DFT-HSE06 predicts that Pb5Se2I6 (space group C2/m) has a computed minimum direct band gap of 2.282 eV.

GW (G0W0 from r2SCAN) predicts that Zn2CdSe3 (space group Cmc21) has a computed minimum direct band gap of 2.157 eV.

PBEsol0 gives Pb3SSe2 (space group P-3m1) (+1.5% biaxial strain in the (0001) plane) a computed minimum direct band gap of 1.238 eV.

GW (G0W0 from PBEsol) predicts that C3H12TlN (space group R3m) (3 GPa) has a computed minimum direct band gap of 6.708 eV.

DFT-HSE06 gives CdSnP2 chalcopyrite (biaxially strained by -3% in the (001) plane) a computed minimum direct band gap of 1.289 eV, a strain-induced change in total energy of 13.76 meV/atom and an average in-plane normal stress (+ tensile, − compressive) of -2.876 GPa. In the lab, unstrained CdSnP2 (I-42d) shows a band gap of 1.17 eV.

DFT (LDA) gives In2Al2STe3 (space group P3m1) (in the In2Ga2STe3 lattice) a computed minimum direct band gap of 0.311 eV.

HSE06+D3(BJ) gives C15H26O3S (space group P1) (1.5 GPa) a computed minimum direct band gap of 5.868 eV and a harmonic average of the effective mass of holes over crystal directions of 5.120 m_0.

HSE06@PBE gives Cs2AgBiBr6 (space group Fm-3m) (biaxially strained by +3% in the (111) plane) a computed minimum direct band gap of 3.090 eV. As measured, Cs2AgBiBr6 (Fm-3m) has a smallest direct gap of 2.5 eV (film, optical absorption).

GW (G0W0 from r2SCAN) gives KAgH3 (space group I4/mmm) a computed minimum direct band gap of 1.144 eV.

r2SCAN+D3(BJ) predicts that anti-CdCl2-type Cs2O (under biaxial strain of +3% in the (0001) plane, other dimensions fixed) has a computed minimum direct band gap of 1.846 eV. Experiment gives unstrained Cs2O (R-3m) a smallest direct gap of 2.2 eV (powder, 4.2 K, optical absorption).

HSE12s predicts that Lu2Bi4O9 (space group C2/m) has a computed minimum direct band gap of 1.955 eV.

DFT-HSE06 predicts that monoclinic BaBiO3 (space group C2/m) has a computed minimum direct band gap of 2.033 eV.

DD-RSH-CAM gives C6H6In2F2O4 (space group P-1) (1 GPa) a computed minimum direct band gap of 5.844 eV.

M11-L gives BrI (space group Cmcm) (relaxed from Cmcm) a computed minimum direct band gap of 1.617 eV.

DD-r2SCANH predicts that RbNa2Cu3P2 (space group R-3m) has a computed minimum direct band gap of 1.185 eV.

SG4 predicts that Cd3ZnSe4 (space group C2/m) (remark: doubtful: the gap is so narrow that the bands may be crossed or inverted) has a computed minimum direct band gap of 0.375 eV.

TASK predicts that MgCd3Te4 (space group I-42m) has a computed minimum direct band gap of 2.504 eV.

M06-SX gives PbSn2Mg2Te5 (space group I4mm) (+3% uniaxial strain parallel to [110]) a computed minimum direct band gap of 1.031 eV.

HSE06+D3 gives CBr3F3Ge (space group C2/m) a computed minimum direct band gap of 4.914 eV and a harmonic average of the effective mass of holes over crystal directions of 2.162 m_0.

HSE06+D3(BJ) gives C6H2Br4 (space group P21/c) a computed minimum direct band gap of 4.482 eV.

vdW-DF-cx gives Y4HfZr3O14 (space group R-3m) a computed minimum direct band gap of 2.920 eV.

optPBE-vdW gives CaCd2AsSb (space group P3m1) (in the CaMg2AsSb lattice) (remark: doubtful: the gap is so narrow that the bands may be crossed or inverted) a computed minimum direct band gap of 0.055 eV.

BLYP gives ordered Mg0.4Zn0.6O (space group Imm2) a computed minimum direct band gap of 1.901 eV. In experiments on Mg0.4Zn0.6O (alloy, wurtzite, P63mc), the optical gap is 4.35 eV (film, 298 K, approximate, excitonic absorption edge, barrier layers, optical transmittance).

PBE0-1/3 gives cotunnite HfO2 (biaxially strained by +3% in the (001) plane) a computed minimum direct band gap of 6.549 eV. When unstrained HfO2 (monoclinic, P21/c) is measured, the smallest direct gap is 5.61 eV (powder, 300 K, diffuse reflectance).